Ba2CoSi2O7 (C2/c): theory against experiment

Volume. Calculations give 15.39 Å³/atom with PBE+U and 14.97 Å³/atom with r2SCAN+U. In the lab it is 14.91 Å³/atom (diffraction).